Simulation summary

Calculations on siderite (FeCO₃) in R3̄c with vdW-DF-cx yield an average volume per atom of 9.5 A^3/atom. In the lab, it shows a volume of 9.77 Å³/atom (diffraction).
With LAK, we obtain for Cr2AlC MAX phase in P63/mmc an average volume per atom of 11.8 A^3/atom.
With B3LYP, we obtain for monoclinic WO2 in P21/c an average volume per atom of 11.3 A^3/atom. Experimentally, it has a volume of 11.09 Å³/atom (diffraction).
Calculations on cubic MnRbF₃ with DFT-PBE yield an average volume per atom of 15.9 A^3/atom.